First-principles data

- orthorhombic cyanogen chloride in Pmmn, no. 59: r²SCAN+D4 ΔHf 0.32 eV/atom
- La2O(CN2)2 in C2/c: r²SCAN+rVV10 ΔHf -1.52 eV/atom
- orthorhombic germanium telluride in Pnma, no. 62: r²SCAN+rVV10 ΔHf -0.01 eV/atom; vs experiment: GeTe (R3m): formation enthalpy -49.6 kJ/mol, or -0.257 eV per atom (at 298 K)
- tetragonal europium technetium hydride EuTcH8 in I4mm, no. 107: HSE06 ΔHf -0.20 eV/atom
- trigonal rhodium platinum boride Rh3Pt6B in P31m, no. 157: r2SCAN ΔHf -0.07 eV/atom
- monoclinic KLiFeO(PO4) in P2_1, no. 4: r2SCAN ΔHf -2.23 eV/atom
- Sillén-type BaBiO2Br in Cmcm: HSEsol ΔHf -2.05 eV/atom
- hexagonal lithium nickel scandium sulfide LiNiScS3 in P6_322, no. 182: r²SCAN+rVV10 ΔHf -1.45 eV/atom